Computed values

Si3As4 (P-43m), S substituting for As, 1 in 16
functional: SCAN
computed width of the largest electronic gap close to E$_F$: 0.451 eV
computed energy of the lowest unoccupied state relative to the highest occupied state: 0.000 eV

defect chalcopyrite Ga$_2$S$_4$Zn (I$\bar{4}$)
functional: LDA
computed width of the largest electronic gap close to E$_F$: 2.202 eV
computed energy of the lowest unoccupied state relative to the highest occupied state: 2.202 eV

Cl$_2$Pb, $\mathrm{Te_{Cl}}$ center in a sheet, 7.14% Te substitution
functional: HSE06
computed width of the largest electronic gap close to E$_F$: 2.373 eV
computed energy of the lowest unoccupied state relative to the highest occupied state: 0.891 eV
M$_{tot}$ per cell: 1 Bohr magnetons
maximum site-projected spin moment: 0.419 Bohr magnetons

La$_3$O$_6$Y (Pm), neutral $\mathrm{v_{La}}$ center (site 3 of 3), 30-atom supercell
functional: PBE
computed width of the largest electronic gap close to E$_F$: 3.396 eV
computed energy of the lowest unoccupied state relative to the highest occupied state: 0.287 eV

KLiTe (P4/nmm), neutral $\mathrm{O_{i}}$ center, -1% biaxial strain in the (001) plane, 24-atom supercell
functional: PBE0@PBE
computed width of the largest electronic gap close to E$_F$: 3.423 eV
computed energy of the lowest unoccupied state relative to the highest occupied state: 3.423 eV

O$_4$SiTi (C2), $\mathrm{F_{O}}$ center (site 4 of 5), 12.5% F substitution
functional: PBEsol
computed width of the largest electronic gap close to E$_F$: 3.888 eV
computed energy of the lowest unoccupied state relative to the highest occupied state: 0.000 eV

Al$_3$Ga$_4$N$_8$Sc (Pm), neutral $\mathrm{v_{N}}$ center (site 1 of 8), 32-atom supercell
functional: PBEsol
computed width of the largest electronic gap close to E$_F$: 1.008 eV
computed energy of the lowest unoccupied state relative to the highest occupied state: 0.000 eV

cubic diamond (C), $\mathrm{O_{C}}$ center, 1 in every 54 substituted
functional: r2SCAN
computed width of the largest electronic gap close to E$_F$: 1.367 eV
computed energy of the lowest unoccupied state relative to the highest occupied state: 0.912 eV
observed: undoped C (diamond, Fd-3m): band gap = 5.5 eV (298 K)

K3NbO8 (I-42m), Ca substituting for K (12-fold site), 16.7% Ca
functional: LDA
computed width of the largest electronic gap close to E$_F$: 2.720 eV
computed energy of the lowest unoccupied state relative to the highest occupied state: 0.000 eV

InAlPAs (R3m)
functional: revTPSS
computed width of the largest electronic gap close to E$_F$: 0.807 eV
computed energy of the lowest unoccupied state relative to the highest occupied state: 0.807 eV

Au$_3$S$_2$TaTe$_2$ (Cmm2), $\mathrm{Bi_{S}}$ center, with 25% bismuth and -0.8% equibiaxial strain parallel to (010) in the ordered crystal's frame
functional: r2SCAN
computed width of the largest electronic gap close to E$_F$: 0.730 eV
computed energy of the lowest unoccupied state relative to the highest occupied state: 0.000 eV

perovskite-type NbO$_3$Rb (Amm2), neutral $\mathrm{v_{O}}$ center (next to 1 Nb), 30-atom supercell
functional: PBE
computed width of the largest electronic gap close to E$_F$: 1.650 eV
computed energy of the lowest unoccupied state relative to the highest occupied state: 0.000 eV

2H-MoS$_2$
functional: HSE06
computed width of the largest electronic gap close to E$_F$: 1.454 eV
computed energy of the lowest unoccupied state relative to the highest occupied state: 1.454 eV

MoSe$_4$W (P$\bar{3}$m1), neutral $\mathrm{v_{Se}}$ center (site 2 of 4), 36-atom supercell
functional: r2SCAN+D3(BJ)
computed width of the largest electronic gap close to E$_F$: 0.792 eV
computed energy of the lowest unoccupied state relative to the highest occupied state: 0.792 eV
observed: Mo0.5W0.5Se2 (monolayer, P63/mmc): optical gap = 1.63 eV (monolayer, 12 K, photoluminescence)

Mg$_2$SSe (P$\bar{4}$m2)
functional: PBEsol+D3(BJ)
computed width of the largest electronic gap close to E$_F$: 2.706 eV
computed energy of the lowest unoccupied state relative to the highest occupied state: 2.706 eV

I$_2$Pb, $\mathrm{Bi_{Pb}}$ center in a sheet, 1 in every 12 substituted
functional: r2SCAN
computed width of the largest electronic gap close to E$_F$: 2.457 eV
computed energy of the lowest unoccupied state relative to the highest occupied state: 0.231 eV

Ba$_2$ClP (R$\bar{3}$m), neutral $\mathrm{v_{P}}$ center, 28-atom supercell
functional: LDA
computed width of the largest electronic gap close to E$_F$: 0.827 eV
computed energy of the lowest unoccupied state relative to the highest occupied state: 0.000 eV

AlIn$_5$N$_6$ (P3m1)
functional: LAK
computed width of the largest electronic gap close to E$_F$: 0.580 eV
computed energy of the lowest unoccupied state relative to the highest occupied state: 0.580 eV

spinel Al$_2$CdS$_4$
functional: HSE06
computed width of the largest electronic gap close to E$_F$: 3.546 eV
computed energy of the lowest unoccupied state relative to the highest occupied state: 3.546 eV
observed: Al2CdS4 (tetragonal, I-4): band gap = 4.2 eV (approximate)

tetragonal SiS2 (I-42d)
functional: HSE06@PBE
computed width of the largest electronic gap close to E$_F$: 4.269 eV
computed energy of the lowest unoccupied state relative to the highest occupied state: 4.269 eV

AlCu$_2$GaSe$_4$ (I$\bar{4}$)
functional: r2SCAN0+D4
computed width of the largest electronic gap close to E$_F$: 2.510 eV
computed energy of the lowest unoccupied state relative to the highest occupied state: 2.510 eV
observed: CuAl0.5Ga0.5Se2 (alloy): band gap = 2.21 eV (single crystal, 10 K, from A exciton series, wavelength-modulated reflectivity)

S$_3$SeZn$_4$ (P3m1), neutral $\mathrm{S_{Se}}$ center, 32-atom supercell
functional: LAK
computed width of the largest electronic gap close to E$_F$: 2.592 eV
computed energy of the lowest unoccupied state relative to the highest occupied state: 2.592 eV

S$_3$SeSn$_2$, neutral $\mathrm{Se_{S}}$ center (site 1 of 3) in a sheet, 36-atom supercell
functional: HSE03
computed width of the largest electronic gap close to E$_F$: 1.533 eV
computed energy of the lowest unoccupied state relative to the highest occupied state: 1.533 eV

BaSrTi2O6 (I4mm)
functional: AM05
computed width of the largest electronic gap close to E$_F$: 1.797 eV
computed energy of the lowest unoccupied state relative to the highest occupied state: 1.797 eV
observed: BaSrTi2O6 (alloy, Pm-3m): band gap = 3.46 eV (film, optical absorption edge)